r2SCAN gives tetragonal Ni₂CeSi₂ (space group #139) a site magnetic moment (max.) of 0.51 Bohr magnetons, a μ0M of 0.08 T, an absolute value of the spin polarization at EF of 7 % and a FM stabilisation energy against the most favourable competing order of 4 meV per magnetic atom.
PBE predicts that orthorhombic Mg₃Y₃Li₄Si₄ (space group #71) has a D_calc of 2.85 g/cm^3, an E_hull (compound itself excluded from the hull) of 122 meV atom⁻¹, an energy of cohesion of 3.35 eV per atom and a total DOS at the Fermi energy of 0.44 per eV per atom.
r²SCAN+rVV10 predicts that monoclinic BiNaKAs (space group #14) has a mean atomic volume of 31.4 Å³ per atom.
PBE+U gives orthorhombic CrCs₂Cl₄ (space group #64) a D_calc of 3.19 g/cm^3.
PBEsol, on the structure from r²SCAN+rVV10 gives triclinic Gd₃NCl₆ (space group #2) an ε∞ (PBEsol) of 4.13.
In experiments on Nb2MnO6 (manganocolumbite, Pbcn), the density is 5.28 g/cm³. r²SCAN+U gives trigonal Nb₂MnO₆ (space group #162) a D_calc of 5.17 g/cm^3.
When UCaO4 (R-3m) is measured, the formation enthalpy is -2002 kJ/mol. PBE gives rhombohedral UCaO₄ (space group #166) a formation enthalpy of -3.21 eV per atom.
r2SCAN predicts that tetragonal Co₂MnHfH (space group #131) has a D_calc of 9.92 g/cm^3, an energy of cohesion of 4.56 eV per atom and a total DOS at the Fermi energy of 0.20 per eV per atom.